DFT results

formula & symmetry & case & experiment & theory & remark & V/N [Å3/atom] \\
\hline
C1 Si11 & Pmm2 & - & - & GFN1-xTB (tight binding) & - & 19.9 \\
Ge1 Si3 Ti2 & C2 & - & - & SevenNet-0 (machine-learned potential) & - & 14.7 \\
Ge5 N8 Si1 & Pm & - & - & r2SCAN & - & 12.0 \\
As2 Ga7 P5 & R3m & - & - & GFN1-xTB (tight binding) & - & 22.9 \\
TaWTe8 & P422 & - & - & LDA & - & 28.0 \\
K$_2$PdO$_2$ (potassium palladium oxide) & Immm & - & - & SCAN & - & 17.0 \\
TiO$_2$ (titanium oxide) & P3$_2$21 & -2.4% biaxial strain in the (11-20) plane & unstrained TiO2 (P42/mnm): volume 10.39 Å³/atom (300 K, diffraction) & PET-OMAD-S (machine-learned potential) & - & 18.8 \\
Ti$_2$ZrMoSi$_4$ (titanium zirconium molybdenum silicide) & Pmm2 & - & - & LDA & - & 15.0 \\
Au2CuSn & Pmm2 & - & - & vdW-DF-cx & - & 17.6 \\
Ga$_2$InP$_3$ (gallium indium phosphide) & P3m1 & -1.5% biaxial strain in the (0001) plane & - & r2SCAN & - & 21.5 \\
SrZrFe$_4$ intermetallic & F$\bar{4}$3m & spins ferromagnetic & - & PBE & - & 16.1 \\
NbTiCr2N2 & P4mm & - & - & PET-OMat-S (machine-learned potential) & - & 10.9 \\
HfPtSi (hafnium platinum silicide) & Pnma & - & volume 15.91 Å³/atom (diffraction) & PBEsol & - & 15.7 \\
cubic SrSnO$_3$ & Pm$\bar{3}$m & - & SrSnO3 (Pnma): volume 13.13 Å³/atom (diffraction) & rigid-ion Morse (force field) & - & 13.5 \\
HfTiSi$_2$ (hafnium titanium silicide) & Pmc2$_1$ & - & - & CHGNet 0.3.0 (machine-learned potential) & - & 16.2 \\
Ba$_2$TiSnO$_6$ (barium titanium tin oxide) & P4/mmm & +2% biaxial strain in the (110) plane & - & r2SCAN & - & 13.8 \\
SnO2 & P6222 & - & SnO2 (P42/mnm): volume 11.92 Å³/atom (diffraction) & r2SCAN & - & 22.7 \\
InCo$_2$Sb (indium cobalt antimonide) & P$\bar{6}$m2 & - & - & vdW-DF-cx & - & 17.0 \\
4H-SiC & - & at 15 GPa & SiC (R3m) at ambient pressure: volume 10.33 Å³/atom (diffraction) & MACE-MPA-0 (machine-learned potential) & - & 9.9 \\
PbSi3C4 & P3m1 & - & - & PET-OMat-S+D3(BJ) (machine-learned potential) & - & 12.0 \\
rock-salt ZrN & - & +1.5% uniaxial strain along [001] & unstrained ZrN (Fm-3m): volume 11.99 Å³/atom (diffraction) & rev-vdW-DF2 & - & 12.3 \\
LiAuS & Fddd & +1% biaxial strain in the (100) plane & unstrained LiAuS (Fddd): volume 18.69 Å³/atom (153 K, diffraction) & PET-OMat-S+D3(BJ) (machine-learned potential) & - & 18.3 \\
MgZn$_5$O$_6$ (magnesium zinc oxide) & C222 & - & - & PBEsol & - & 11.8 \\
As1 B6 N3 P2 & Cm & +2% biaxial strain in the (001) plane & - & MACE-MPA-0 (machine-learned potential) & - & 9.5 \\
ZrMoN$_2$ (zirconium molybdenum nitride) & P$\bar{6}$m2 & -1% uniaxial strain along [1-100] & - & PBE & - & 11.0 \\
Ge1 O4 Se1 & P2/m & at 7.5 GPa & - & PBEsol & - & 10.3 \\
As1 Ca1 Na1 O4 & Pnma & - & volume 14.32 Å³/atom (173 K, diffraction) & PBE & - & 14.8 \\
IrCoSi$_4$ (iridium cobalt silicide) & P4/mmm & - & - & PBE & - & 14.2 \\
Ge5 Sb8 Si1 & Pm & - & - & SCAN & - & 30.6 \\
Al$_5$InAs$_6$ (aluminum indium arsenide) & Cm & - & - & PBEsol & doubtful & 23.7 \\
βII-Li$_3$VO$_4$ & - & +0.75% biaxial strain in the (001) plane & unstrained Li3VO4 (Pmn21): volume 10.65 Å³/atom (diffraction) & PET-OMat-S+D3(BJ) (machine-learned potential) & - & 10.6 \\
Cl2 I2 Li1 Sb1 & P3m1 & at 3 GPa & - & PBE+D4 & - & 25.2 \\